formula; space group; method; cell volume per atom [Å³ per atom]; measured
hexagonal zinc telluride (ZnTe); P6_3/mmc; PET-OMat-S (machine-learned potential); 24.2; ZnTe (F-43m): volume = 28.22 Å³/atom (diffraction)
cubic Hf4Fe7Ge6; Im-3m; PBE; 14.4; -